Formula	Space group	System	Theory	Atomic volume [Å³ per atom]	lab value
hexagonal CoP	P-6m2, hexagonal	-	PET-OMat-S (machine-learned potential)	12.1	CoP (Pnma): volume 11.66 Å³/atom (diffraction)
tetragonal NbRuSr2O6	P4/mmm, tetragonal	-	SevenNet-l3i5 (machine-learned potential)	13.2	-
trigonal ordered KSnP0.5Sb0.5	P3m1, trigonal	-	rev-vdW-DF2	33.7	-
tetragonal ordered Ba0.5Ca0.5TiO3	P4/mmm, tetragonal	under biaxial strain of +0.5% in the (001) plane	PBEsol	12.0	-
orthorhombic Ta3CN2	Amm2, orthorhombic	-	MACE-MPA-0 (machine-learned potential)	11.5	-
monoclinic ScLuSi2O7	C2, monoclinic	under uniaxial strain of -1.5% in the [100] direction	SevenNet-l3i5 (machine-learned potential)	12.2	-
tetragonal BiLaRb	I4/mmm, tetragonal	-	MACE-MPA-0 (machine-learned potential)	42.9	-
Nb3Te4	P63/m	+1% biaxial strain in the (0001) plane	SevenNet-l3i5 (machine-learned potential)	26.8	unstrained Nb3Te4 (P63/m): volume 25.69 Å³/atom (diffraction)
monoclinic VTiSiGe	Pm, monoclinic	under biaxial strain of +0.8% in the (010) plane	LDA	13.9	-
hexagonal Pb3La5	P6_3/mcm, hexagonal	-	r2SCAN	35.6	-
trigonal Ga2InBSb4	P3m1, trigonal	-	MACE-MPA-0 (machine-learned potential)	28.3	-
PbCdSSe	R3m	at 4 GPa	vdW-DF-C09	23.0	-